Computed values

- hexagonal LiB (lithium monoboride) [P6_3/mmc]: DFT-r2SCAN formation enthalpy -0.21 eV/atom
- tetragonal KI2 [I4/mmm]: DFT-HSE06 calculated E_g (direct) 2.09 eV
- orthorhombic PdPb2F6 [Cmce]: r2SCAN+rVV10 total magnetic moment per atom 0.00 μ_B/atom
- tetragonal Be2BaN2 [I4/mcm]: an optimally tuned hybrid (PBE-based, with a spin-orbit correction) calculated lowest direct band gap minus fundamental band gap from the optimally tuned hybrid 0.06 eV
- AgBiCr2O8 [I-4]: DFT-PBE mean atomic volume 13.0 Å³ per atom [experimental value: volume 12.94 Å³/atom (diffraction)]
- tetragonal Ta2GaScO8 [P-4m2]: DFT-HSE06 formation enthalpy -2.90 eV/atom
- monoclinic Ca(O2)2 (calcium superoxide) [C2/m]: r2SCAN+rVV10 mean atomic volume 12.7 Å³ per atom
- rhombohedral Rh2CrFeO6 [R3], start: r²SCAN: G0W0@r2SCAN fundamental gap from single-shot GW on top of r²SCAN 1.61 eV, spin-conserving E_g^dir (G0W0/r²SCAN) 1.78 eV, spin splitting of the conduction band edge (r2SCAN+G0W0) 0.45 eV, VBM spin splitting from G0W0 with an r2SCAN starting point 0.34 eV